First-principles data

With GGA-PBEsol, we obtain for CaCdGe (space group P-62m, no. 189) (remark: doubtful) a density of states within about 0.2 eV of the Fermi energy of 0.108 states/eV per atom.

With GGA-PBE, we obtain for MnFe2Co (space group Imm2, no. 44) a density of states within about 0.2 eV of the Fermi energy of 0.984 states/eV per atom, a mean magnitude of the group velocity on the Fermi surface of 2.634 10⁵ m/s, a spin polarization P close to the Fermi level of 32.22 % and a largest atomic spin magnetic moment of 2.378 μB.

Calculations on LiBiTeO6 (space group Imma, no. 74) with r²SCAN yield a hole eff. mass (directional harmonic avg.) of 3.176 mₑ.

Calculations on MgHf2O5 (space group Cmcm, no. 63) (-1.6% axial strain in the [010] direction) with SevenNet-0 (machine-learned potential) yield a strain energy of 2.016 meV atom⁻¹ and a uniaxial stress (+ tensile, − compressive) of -2.950 GPa.

With GGA-PBE, we obtain for InP (space group P63/mmc) a mass density of 5.601 g/cm³, an average nearest-neighbor distance of 2.787 Å, a lattice parameter a of 3.886 Å, a c of 6.610 Å and a shortest interatomic distance involving In of 2.787 Å. In the lab, InP (cubic, F-43m) shows a density of 4.79 g/cm³.

With GGA-PBEsol, we obtain for NbGa2 (space group I4/mmm) (at 9 GPa) a lattice parameter a of 3.094 Å, a c of 9.476 Å, a mass density of 8.508 g/cm³, an average nearest-neighbor distance of 2.651 Å and an average nearest-neighbor distance at the 14-coordinate Ga site of 2.870 Å.

Calculations on SiGe3N4O2 (space group P1, no. 1) (+1.6% axial strain in the [010] direction) with PBE0@PBE yield a calculated band gap of 5.23 eV.

With r²SCAN, we obtain for MgCu2-type BaPd2 (+0.8% (001) biaxial strain) a cell volume per atom of 21.6 Å3/atom.

Calculations on ordered In0.5Ga0.5N (space group P3m1, no. 156) (P = 6 GPa) with HSE06@PBE yield a calculated lowest direct band-gap energy E_dir of 1.534 eV. Experimentally, In0.5Ga0.5N (alloy, wurtzite, P63mc) has a band gap of 1.75 eV (film, 295 K, optical absorption).

With GGA-PBE, we obtain for V3C2F (space group P-4m2, no. 115) (-1.2% (001) biaxial strain) a cell volume per atom of 10.2 Å3/atom.

With GGA-PBE, we obtain for Nb4Cr2Zn7 (space group R-3m, no. 166) a largest atomic spin magnetic moment of 0.000 μB.

Calculations on Cd3F2Br2Cl2 (space group Fmmm, no. 69) (-1% axial strain in the [010] direction) with GGA-PBEsol yield a cell volume per atom of 27.9 Å3/atom.